First-principles data

Calculations on InSbSTe2 [R3m] with GW (G₀W₀@PBEsol) yield a theoretical bandgap energy of 0.32 eV.
With HSEsol, we obtain for beta-quartz germanium oxide [P6_222] (at p = 6 GPa) a theoretical bandgap energy of 5.01 eV. As measured, GeO2 (rutile, P42/mnm) at ambient pressure has a band gap of 4.68 eV.
Calculations on HfNbNi2 [P4/mmm] (at p = 6 GPa) with DFT-LDA yield a theoretical bandgap energy of 0.00 eV.
With GGA-PBE, we obtain for FePt2Ni [P4/mmm] (+2.4% uniaxial strain along [001]) a theoretical bandgap energy of 0.00 eV.
Calculations on BeIBr [Ima2] (under biaxial strain of -1.2% in the (001) plane) with HSE06@PBE yield a theoretical bandgap energy of 5.44 eV.
With LAK, we obtain for Hf3ZrO8 [C222] a theoretical bandgap energy of 4.96 eV.
Calculations on Sn4S5Se3 [P3m1] (under biaxial strain of -4.5% in the (0001) plane) with PBE+D3(BJ) yield a theoretical bandgap energy of 0.00 eV. Experimentally, unstrained SnS1.25Se0.75 (alloy, P-3m1) has an optical gap of 1.71 eV (300 K, piezoreflectance).
Calculations on Ba3BAsO3 [P6_3/mmc] with HSE06@PBE yield a theoretical bandgap energy of 2.31 eV.
With LAK, we obtain for TiHfCSi [R3m] (at p = 6 GPa) a theoretical bandgap energy of 0.00 eV.
Calculations on 2H-silicon carbide (+2.4% biaxial strain in (10-10), no Poisson relaxation) with GGA-PBE yield a theoretical bandgap energy of 2.19 eV. Measurements on unstrained SiC (2H, P63mc) find a band gap of 3.2 eV.
With GW (G₀W₀@PBEsol), we obtain for ZnSe (zinc(II) selenide) (under biaxial strain of +1.2% in the (001) plane) a theoretical bandgap energy of 2.20 eV. In experiments on unstrained ZnSe (zincblende, F-43m), the band gap is 2.7 eV (298 K).
Calculations on GaAlO3 [R32] (in the unit cell of InAlO3) with PBE0 yield a theoretical bandgap energy of 4.53 eV. Experiment gives GaAlO3 (alloy, R-3c) a band gap of 6.45 eV (film, XPS energy-loss onset).
With B3LYP, we obtain for MgMnOS [Cm] (+3.6% uniaxial strain along [100]) a theoretical bandgap energy of 2.07 eV.
With vdW-DF-C09, we obtain for Hg4GaVO8 [F222] a theoretical bandgap energy of 0.84 eV.
With GW (G₀W₀@PBEsol), we obtain for ZnTe (zinc telluride) a theoretical bandgap energy of 2.22 eV. Experiment gives it a band gap of 2.26 eV (298 K).
With HSE, we obtain for ZrW3O8 [P-4m2] a theoretical bandgap energy of 0.00 eV.
Calculations on Ta3Ru2 [P4/mmm] (under biaxial strain of +1% in the (100) plane) with GGA-PBE yield a theoretical bandgap energy of 0.00 eV.
Calculations on CdIn2GeO6 [P-6m2] (at 5 GPa) with DFT-LDA yield a theoretical bandgap energy of 0.00 eV.
With PBE+D3(BJ), we obtain for InGaSSe [P-6m2] (at p = 2 GPa) a theoretical bandgap energy of 0.67 eV.
Calculations on Al4Se3S [P3m1] with PBEsol0 yield a theoretical bandgap energy of 2.39 eV.
Calculations on W2PtSe2Te4 [P3m1] with GGA-PBE yield a theoretical bandgap energy of 0.00 eV.
With rSCAN, we obtain for LiCa4GaAs4 [Cm] (+0.8% [001] uniaxial strain) a theoretical bandgap energy of 0.52 eV.
Calculations on TaNbN2 [Pmma] with r²SCAN yield a theoretical bandgap energy of 0.00 eV.
With PBE0, we obtain for LiScS2 [P3m1] (on the lattice of LiGaS2) a theoretical bandgap energy of 3.30 eV.
Calculations on Si5Ge3 [P-43m] (at p = 2 GPa) with HSE yield a theoretical bandgap energy of 1.02 eV.
With DFT-LDA, we obtain for C40 vanadium disilicide [P6_422] (under biaxial strain of -4.5% in the (10-10) plane) a theoretical bandgap energy of 0.00 eV. In experiments on unstrained VSi2 (P6222), the band gap is 0 eV (a metal, no gap).
With WC, we obtain for Ba2LaRuO6 [P-1] (uniaxial [100] strain of +2%, laterally clamped) (remark: doubtful: the gap is so narrow that the bands may be crossed or inverted) a theoretical bandgap energy of 0.10 eV.
Calculations on TiPt3SSe7 [Pm] (+1.6% [010] uniaxial strain) with PBE+D3(BJ) (remark: doubtful: it relaxed to a cell whose proportions differ from the given one's by over 8%) yield a theoretical bandgap energy of 0.00 eV.
With GGA-PBEsol, we obtain for In5NAs4 [R3m] (+6.75% shear deformation between [0001] and [1-100]) a theoretical bandgap energy of 0.00 eV.
Calculations on HgZnSSe [R3m] (+2% [0001] uniaxial strain) with HSE06@PBE yield a theoretical bandgap energy of 1.14 eV.
Calculations on Mg3ZnO4 [Cmmm] with HSE06@PBE yield a theoretical bandgap energy of 5.00 eV.
Calculations on Mg4CdTe5 [R3m] with HSE yield a theoretical bandgap energy of 2.38 eV.